GeSi$_2$ (C2/m), -3% (001) biaxial strain by PBEsol -> mean atomic volume 20 Å3/atom
BaSrZr$_2$O$_6$ (Amm2) by LDA (remark: doubtful: it includes the strain energy of another functional's geometry) -> energy relative to the ordered Pmm2 structure -6.719 meV atom⁻¹
V$_2$RuFe (P4/mmm), +1.6% biaxial (100) strain at constant perpendicular cell length by RPBE -> magnetic moment 0.3 μB per atom
akimotoite (MgSiO$_3$) (R$\bar{3}$), -2% (0001) biaxial strain by mBJ -> calculated minimum direct band gap 8.117 eV; vs expt.: unstrained MgSiO3 (enstatite, Pbca): band gap 8.8 eV (300 K, normal-incidence specular reflectance)
Heusler Ni$_2$MnSn, +0.8% (111) biaxial strain by rSCAN -> magnetic moment 1.1 μB per atom; vs expt.: unstrained Ni2MnSn (L21, Fm-3m): saturation moment per atom 1.05 μB (spontaneous magnetisation at 4.2 or 5 K)
Fe$_3$O$_4$ (Fd$\bar{3}$m), -1.6% (110) biaxial strain by TPSS (remark: not the ground state) -> magnetic moment 0.9 μB per atom; vs expt.: unstrained Fe3O4 (inverse spinel, Fd-3m): saturation moment per atom 0.586 μB (low temperature)
SrBi$_2$O$_6$ (P$\bar{3}$1m), uniaxial [0001] strain of +3% by PBEsol -> mean atomic volume 16 Å3/atom; vs expt.: unstrained SrBi2O6 (P-31m): volume 15.77 Å³/atom (diffraction)
wurtzite InBi by PBE -> lowest ω$_{opt}$(Γ) (< 0 if imaginary) 17.59 cm⁻¹
GaVS2Se2 (Pm) by PBE+D3(BJ) -> smallest first-neighbour distance of gallium 2.407 Å, longest Ga bond length in the first coordination shell 2.591 Å
Y2Ni3PCl (R3m), -1% uniaxial strain along [0001] by PBE -> lattice constant a 5.350 Å, c-axis lattice parameter 14.89 Å, calculated density 5.673 g cm⁻³, average nearest-neighbor distance ⟨d$_{NN}$⟩ 2.390 Å, smallest first-neighbour distance of yttrium 2.713 Å, longest Y bond length in the first coordination shell 3.188 Å
chalcopyrite BeSnAs$_2$ by PET-OMAD-S+D3(BJ) (machine-learned potential) (remark: without LO-TO splitting) -> maximum zone-center phonon frequency (no LO-TO splitting) 560 cm⁻¹
pyrochlore Y$_2$Ge$_2$O$_7$ by PBEsol (remark: doubtful: the k-points may have missed a band edge, or a crossing of bands) -> calculated energy gap 3.3 eV
NiAu$_2$InSn (P3m1), at p = 4.5 GPa by LAK -> mean atomic volume 20 Å3/atom
La2NiZnSb4 (P-4m2), at 4 GPa by PBEsol -> near-Fermi-level density of states (DOS, window half-width ≈ 0.2 eV) 0.305 states/eV per atom
NbVN$_2$ (P4/mmm) by PBE -> lattice constant a 3.048 Å, c-axis lattice parameter 4.283 Å, calculated density 7.171 g cm⁻³, average nearest-neighbor distance ⟨d$_{NN}$⟩ 2.142 Å
Pb$_5$Hf$_4$ZrO$_{15}$ (Cmm2), -1% (001) biaxial strain by PBE -> E(ε) − E(0) 2.249 meV atom⁻¹, mean in-plane stress σ$_∥$ (positive = tensile) -2.307 GPa
TiSiP$_2$I$_2$ (Pm), at p = 0.5 GPa by rev-vdW-DF2 -> mean atomic volume 25 Å3/atom
PbZrO$_3$ (P4mm), -0.75% (001) biaxial strain by PBE (remark: without LO-TO splitting) -> maximum zone-center phonon frequency (no LO-TO splitting) 544 cm⁻¹
VS$_2$, freestanding sheet, at the lattice parameters of TaS$_2$ by PBEsol -> work function Φ 5.7 eV
ErPrFe$_2$Ge$_4$ (Immm) by PBE -> lattice constant a 4.197 Å, lattice parameter b 8.800 Å, c-axis lattice parameter 15.86 Å
Ni (I4/mmm), at p = 2 GPa by LDA -> average electron speed at the Fermi level 3.216 10⁵ m/s, maximum atom-resolved spin moment 0.601 Bohr magnetons; vs expt.: Ni (Fm-3m) at ambient pressure: ordered moment 0.62 μB (for Ni, neutron scattering)
CdZnSSe (P3m1), uniaxial [0001] strain of +2.4% by HSEsol -> calculated energy gap 1.4 eV; vs expt.: Cd0.5Zn0.5S0.5Se0.5 (wurtzite, P63mc): band gap 2.45 eV (film, 300 K, optical transmission)
Rb$_2$PbZnBr$_6$ (P4/mmm), at p = 1.5 GPa by HSE06 -> calculated minimum direct band gap 2.500 eV
PtZrS$_4$, freestanding sheet, at the lattice parameters of HfZrS$_4$ by r2SCAN+rVV10 -> average electron effective mass 0.57 m₀
ZrSnSe$_4$, freestanding sheet, both in-plane lattice constants changed by -1.2% by r2SCAN -> near-Fermi-level density of states (DOS, window half-width ≈ 0.2 eV) 0.122 states/eV per atom, E(ε) − E(0) 3.003 meV atom⁻¹, mean in-plane 2D stress (positive = tensile) -0.962 N/m
Hf$_2$CN (P4/mmm), +1% (100) biaxial strain by PET-MAD-S 1.6 (machine-learned potential) -> E(ε) − E(0) 3.527 meV atom⁻¹, mean in-plane stress σ$_∥$ (positive = tensile) 4.650 GPa
CdSe (Fm-3m), +1.2% uniaxial strain along [111] by PW91 -> calculated energy gap 0.0 eV; vs expt.: unstrained CdSe (P63mc): band gap 1.8 eV (295 K)
tetragonal SrSi$_2$ by WC -> near-Fermi-level density of states (DOS, window half-width ≈ 0.2 eV) 0.311 states/eV per atom
BaCd2CSe (P3m1), +2% biaxial strain in the (0001) plane, other dimensions held by PBE -> E(ε) − E(0) 6.292 meV atom⁻¹, mean in-plane stress σ$_∥$ (positive = tensile) 2.025 GPa
rock-salt MgS (Fm-3m), +3% biaxial strain in the (001) plane by HSE06@PBE -> calculated energy gap 3.5 eV
TiVC$_2$ (R$\bar{3}$m), +1% (11$\bar{2}$0) biaxial strain by PET-OMAD-S (machine-learned potential) -> E(ε) − E(0) 2.853 meV atom⁻¹, mean in-plane stress σ$_∥$ (positive = tensile) 4.921 GPa
TiSi2O6 (C2), -3% biaxial strain in the (001) plane, other dimensions held by HSE06 -> calculated minimum direct band gap 6.161 eV